First-principles data

Compound  Symmetry  Case  observed  Functional  Remark  Result
cubic Al₂CoIr(110) surface  Fm3̄m  t_film = 4.1 Å  -  PBEsol  -  surface energy γ 2.43 J/m^2
Na2TaNbO6  P4/mmm  -  -  MACE-MPA-0 (machine-learned potential)  -  enthalpy of formation -2.68 eV per atom
triclinic Al₁₀Sb₅PAs₄  P1  -  -  r²SCAN  -  directionally averaged hole effective mass (harmonic mean) 0.350 m_0
L12 PtPd₃  Pm3̄m  -  -  r²SCAN  -  atomic volume 15.0 Å³ per atom
Sr2NbTiO6  P4/mmm  neutral Sr vacancy, 30-atom cell  -  PBEsol  -  mean outward displacement of first-shell atoms from the defect site 0.079 Å; largest displacement of a host atom 0.106 Å
tetragonal BiMnK  P4/nmm  -  a = 4.723 Å (powder, 8.5 K, neutron diffraction)  r²SCAN  -  unit cell dimension a 4.759 Å; c-axis lattice parameter 8.323 Å
rhombohedral AgLi(101̄0) surface  R3̄m  t_film = 5.9 Å  -  PET-OMAD-S (machine-learned potential)  -  surface energy γ 0.86 J/m^2
trigonal MoSeTe  P3̄m1  sheet, N = 4 layers  -  PBE0@PBE  -  theoretical minimum direct band gap 2.511 eV
orthorhombic PdAgLiH₂  Cmcm  -  -  PBEsol  doubtful: it includes the strain energy of another functional's geometry  enthalpy of formation -0.20 eV per atom
tetragonal aluminum orthophosphate (AlPO₄)  I4̄  -  AlPO4 (P3121): volume = 12.89 Å³/atom (diffraction)  PBEsol  -  atomic volume 15.8 Å³ per atom
PdS2  Pbca  -  -  LDA  -  electronic density of states near the Fermi level (within about 0.4 eV) 0.200 states/eV per atom
monoclinic Al₆As₄SbP  Cm  -  -  PBE  -  average nearest-neighbor distance around Sb (CN = 4) 2.639 Å; average nearest-neighbor distance around P (CN = 4) 2.419 Å
trigonal MoTaN₂  P3̄m1  neutral Ta-on-Mo antisite defect, 36-atom supercell  -  PBE  -  electronic density of states near the Fermi level (within about 0.4 eV) 0.360 states/eV per atom
orthorhombic Pb₃CdRh₂  Fmm2  -  -  SevenNet-0 (machine-learned potential)  -  enthalpy of formation -0.12 eV per atom
trigonal Sn₂S₃Te  P3m1  Sb replacing Te, 1 in every 4 substituted  -  vdW-DF  doubtful: it includes the strain energy of another functional's geometry  energy of substitution -0.32 eV
monoclinic AlYGaScN₄  Pm  -  -  PBEsol  -  CBM effective mass 0.31 m_0